Simulation summary

compound & space group & case & method & mean atomic volume [Å^3/atom] & expt. \\
\hline
tetragonal GeSi3O8 & P-4, No. 81 & +3% uniaxial strain parallel to [100] & PET-OMAD-S (machine-learned potential) & 15.8 & - \\
orthorhombic Sn3GeO8 & Immm, No. 71 & +1.5% uniaxial strain parallel to [010] & PET-MAD-S 1.6 (machine-learned potential) & 11.5 & - \\
GdAuIn & P-62m & - & PBE & 23.8 & volume = 22.71 Å³/atom (diffraction) \\
rock-salt ZrN & Fm-3m & - & r2SCAN & 12.1 & volume = 11.99 Å³/atom (diffraction) \\
HgSiSb2 & R3m & at 4.5 GPa & LDA & 27.8 & - \\
tetragonal CaSrZr2O6 & P4/mmm, No. 123 & - & LDA & 13.6 & - \\
InAs & - & -0.75% uniaxial strain parallel to [111] & PBE & 29.7 & unstrained InAs (F-43m): volume = 27.79 Å³/atom (diffraction) \\
monoclinic TiCl4 & P2/c, No. 13 & - & MACE-MPA-0+D3(BJ) (machine-learned potential) & 26.1 & TiCl4 (P21/c): volume = 29.62 Å³/atom (150 K, diffraction) \\
Sn2GeTe3 & P-3m1 & +2% uniaxial strain along [0001] & PBE & 30.9 & - \\
orthorhombic MnFePtNi9 & Amm2, No. 38 & +1.2% (001) biaxial strain & SevenNet-0 (machine-learned potential) & 11.6 & - \\
trigonal CdZnSSe & P3m1, No. 156 & pressure: 4 GPa & Stillinger-Weber (force field) & 22.4 & - \\
orthorhombic Ba4AlSn3 & Pmm2, No. 25 & - & PBE & 39.8 & - \\
tetragonal Pb3ZrSn2O9 & P4/mmm, No. 123 & - & SevenNet-l3i5 (machine-learned potential) & 14.3 & - \\
triclinic In2GaAlP4 & P1, No. 1 & Cm-type order, 46% pairs of dissimilar atoms & GFN1-xTB (tight binding) & 23.9 & - \\
trigonal Al3P2As & P3m1, No. 156 & +1.5% uniaxial strain parallel to [0001] & MS2 & 21.5 & - \\
cubic WMoO6 & Fm-3m, No. 225 & +2% (001) biaxial strain & PBEsol+U & 14.2 & - \\
trigonal LiCrAsI & P3m1, No. 156 & - & PBEsol+U & 21.6 & - \\
Ti2VTa2C5 & R-3m & +0.75% biaxial strain in the (0001) plane & PBEsol & 10.2 & - \\
cubic TlPbI3 & Pm-3m, No. 221 & - & MS2 & 48.5 & TlPbI3 (Cmcm): volume = 40.81 Å³/atom (diffraction) \\
1T-PdTe2 & - & - & SevenNet-0 (machine-learned potential) & 25.6 & volume = 23.90 Å³/atom (113 K, diffraction) \\
cubic Ni2GeO4 & Fd-3m, No. 227 & opposite spins on successive (001) layers & PBEsol & 9.9 & - \\
AlBN2 & R3m & - & PET-OMat-S (machine-learned potential) & 8.3 & - \\
trigonal CdHgZnS3 & P3m1, No. 156 & -1.2% (0001) biaxial strain & SevenNet-0 (machine-learned potential) & 24.1 & - \\
orthorhombic HfSnS4 & Cmmm, No. 65 & - & r2SCAN & 22.8 & - \\
trigonal FeIr3Ni2 & P3m1, No. 156 & - & PBEsol & 12.4 & - \\
monoclinic ZrPtS4 & P2/m, No. 10 & -1.5% uniaxial strain parallel to [010] & PET-MAD-S 1.6+D3(BJ) (machine-learned potential) & 20.6 & - \\
cubic YScAuGa & P-43m, No. 215 & - & PET-OMAD-S (machine-learned potential) & 20.4 & - \\
Cu & - & -0.8% (001) biaxial strain & CHGNet 0.3.0 (machine-learned potential) & 11.8 & unstrained Cu (Fm-3m): volume = 11.79 Å³/atom (293 K, diffraction) \\
ideal β-cristobalite GeO2 & - & -2% (110) biaxial strain & rigid-ion Morse (force field) & 20.4 & unstrained GeO2 (P42/mnm): volume = 9.26 Å³/atom (diffraction) \\
trigonal Mg3CdZn2O6 & P3m1, No. 156 & -2% (0001) biaxial strain & PBE & 12.7 & - \\
hexagonal Y2CrN2O2 & P-6m2, No. 187 & pressure: 3 GPa & MACE-MPA-0 (machine-learned potential) & 13.3 & - \\
trigonal Na3LiS4 & P3m1, No. 156 & - & PBEsol+D3(BJ) & 19.3 & - \\